Calculated properties

Hg5MgS3Te3 [#156]
functional: PET-OMAD-S (machine-learned potential)
volume: 30 Å³ per atom

As2TeZn [#160], (0001)-plane biaxial strain: -0.5%
functional: r²SCAN+D3(BJ)
volume: 25 Å³ per atom

CaSe [#221]
functional: HSE06
volume: 24 Å³ per atom

PtS6Se2Zr3 [#166], under uniaxial strain of -0.8% in the [0001] direction
functional: PBEsol
volume: 22 Å³ per atom

Fe3MnNi12 [#123]
functional: PBEsol
volume: 11 Å³ per atom

Nb3TaVN5 [Cm], -2% biaxial strain in the (001) plane
functional: r2SCAN
volume: 10 Å³ per atom

AlLi2 [#63]
functional: PBEsol
volume: 16 Å³ per atom

Cd3HgS2Se2 [#160]
functional: PBEsol
volume: 27 Å³ per atom

PdTa4V [#38], under uniaxial strain of +2% in the [100] direction
functional: SOGGA
volume: 16 Å³ per atom

C3Ge4Si [#121], (100)-plane biaxial strain: +1.5%
functional: vdW-DF
volume: 16 Å³ per atom

CN4Ta5 [#166]
functional: r2SCAN
volume: 11 Å³ per atom

SSbSc2 [#166]
functional: LDA
volume: 20 Å³ per atom

AlGaIn5N7 [#160]
functional: GFN1-xTB (tight binding)
volume: 13 Å³ per atom

Pb3GeO [Pm-3m]
functional: PBEsol
volume: 24 Å³ per atom

C3I3N3 [R-3c], at 3 GPa
functional: HSE06+D3
volume: 19 Å³ per atom

MoFe3 [Pm-3m]
functional: PBEsol
volume: 11 Å³ per atom

Nb5CN4 [R-3m]
functional: PBEsol
volume: 11 Å³ per atom

PtMoO4 [Pnc2]
functional: r2SCAN
volume: 12 Å³ per atom

Co2Fe6MnNi [#107], I4mm ordered phase, 71% dissimilar pairs
functional: PET-OMat-S (machine-learned potential)
volume: 11 Å³ per atom

S2Se2Te2Ti2W [#156]
functional: r²SCAN+rVV10
volume: 23 Å³ per atom

Ti3SnC [Pm-3m]
functional: LDA
volume: 14 Å³ per atom

HfO8TaV2 [#12]
functional: PET-OMat-S (machine-learned potential)
volume: 12 Å³ per atom

F4KO2OsRb [#8], 12 GPa
functional: HSE06
volume: 13 Å³ per atom

AlAsO4 [#20]
functional: r2SCAN
volume: 15 Å³ per atom
expt.: AlAsO4 (P3121): volume = 13.61 Å³/atom (173 K, diffraction)

C8H12N4 [#2]
functional: r²SCAN+D3(BJ)
remark: doubtful
volume: 9 Å³ per atom
expt.: volume = 9.86 Å³/atom (183 K, diffraction)

Ge11Sn [#21], (010)-plane biaxial strain: -1%
functional: GFN1-xTB (tight binding)
volume: 25 Å³ per atom

PtRu2W [#38], (001)-plane biaxial strain: -2%
functional: mBEEF
volume: 14 Å³ per atom

CuLiN [#31]
functional: PBEsol
volume: 10 Å³ per atom

Cu2GaAlO4 [P-3m1], +1.6% biaxial strain in the (0001) plane
functional: revTPSS
volume: 11 Å³ per atom

Ba3Ca2O9Sc [#164]
functional: r2SCAN
volume: 16 Å³ per atom

Se5SnTe3W3 [#156]
functional: r²SCAN+rVV10
volume: 24 Å³ per atom

Co2CuW [#139]
functional: HSE12s
volume: 11 Å³ per atom